Calculated properties

Within HSE06+D3, HNaS (P4/nmm) is found to have a calculated min. direct gap of 4.329 eV and a median photon energy hν for optical transitions of 8.824 eV.
Ge6SnSe8 (R-3) was studied in DFT-HSE06, where its calculated min. direct gap equals 0.945 eV.
MgO$_{3}$Zr (P4mm) was studied in DFT-HSE06, where its calculated min. direct gap equals 4.208 eV.
ordered Cs$_{0.5}$Rb$_{1.5}$MgSn (Pm) was studied in DFT-HSE06, where its calculated min. direct gap equals 0.766 eV.
Within DFT-PBEsol, Mg$_{3}$S$_{5}$SeZn$_{3}$ (P1) (uniaxial [100] strain of +2.4%, laterally clamped) is found to have a calculated min. direct gap of 2.366 eV.
Cl$_{2}$O$_{2}$Pb$_{2}$Zn (C2/m) was studied in DFT (LDA), where its calculated min. direct gap equals 2.481 eV.
C$_{6}$H$_{8}$In$_{2}$O$_{4}$ (P$\bar{1}$) was studied in rVV10, where its calculated min. direct gap equals 3.515 eV.
Within GLLB-SC, C$_{2}$HgN$_{2}$Se$_{2}$ (C2/m) (under an applied pressure of 0.5 GPa) is found to have a calculated min. direct gap of 3.273 eV.
Within DFT-HSE06, BaGeLi$_{2}$SSe$_{2}$Te (Cm) (using the Li$_{2}$BaSiSTeSe$_{2}$ cell parameters) is found to have a calculated min. direct gap of 1.976 eV.
Within B3LYP, CuMgAlSe3 (Cm) (on the lattice of CuCdAlSe3) is found to have a calculated min. direct gap of 2.207 eV.
CN (Pnnm) was studied in DFT-HSE06, where its calculated min. direct gap equals 6.067 eV.
Within HSE06+D3, B$_{2}$O$_{9}$S$_{2}$ (C2) (under an applied pressure of 1.5 GPa) is found to have a calculated min. direct gap of 9.676 eV and a reciprocal of the direction-averaged inverse hole effective mass of 2.364 m_e.
Ca$_{3}$GeO (Imma) was studied in optB88-vdW (remark: doubtful: the gap is so narrow that the bands may be crossed or inverted), where its calculated min. direct gap equals 0.099 eV. Experimentally, it has a band gap of 0.8 eV (powder, diffuse reflectance).
Mg$_{2}$N$_{4}$SnZr (P2/m) was studied in PBE0, where its calculated min. direct gap equals 3.437 eV.
Within MVS, ordered Cd$_{0.75}$Hg$_{0.25}$Se$_{0.25}$Te$_{0.75}$ (P3m1) is found to have a calculated min. direct gap of 1.462 eV.
O$_{3}$PdSr (P6$_{3}$/mmc) was studied in DFT-PBEsol, where its calculated min. direct gap equals 1.628 eV.
Within DFT-HSE06, α-La$_{2}$O$_{6}$W ((001) plane strained biaxially by -2.25%, remaining dimensions unchanged) is found to have a calculated min. direct gap of 4.417 eV.
Al$_{3}$As$_{7}$Ga$_{3}$In (R3m) (under biaxial strain of -2.25% in the (0001) plane) was studied in DFT-PBEsol, where its calculated min. direct gap equals 0.399 eV.
Br$_{4}$GaHg (P$\bar{1}$) (under biaxial strain of +4.5% in the (001) plane) was studied in rev-vdW-DF2, where its calculated min. direct gap equals 2.240 eV.
Within N12, Pb$_{3}$S$_{4}$SrTe$_{4}$Zr$_{2}$ (Amm2) is found to have a calculated min. direct gap of 0.594 eV.
Within r2SCAN+D3(BJ), HgO (P3221) (+2% uniaxial strain along [11-20]) (remark: doubtful: two programs disagree under rev-vdW-DF2) is found to have a calculated min. direct gap of 1.560 eV.
beta-Cl$_{3}$NY$_{2}$ (+2.4% uniaxial strain parallel to [010]) was studied in TASK, where its calculated min. direct gap equals 3.817 eV.
Within DFT-PBEsol, In$_{2}$N$_{4}$ScY (Pmm2) is found to have a calculated min. direct gap of 1.594 eV.
C$_{7}$H$_{9}$NO$_{2}$S (P1) (under an applied pressure of 2 GPa) was studied in HSE06+D3(BJ), where its calculated min. direct gap equals 4.925 eV.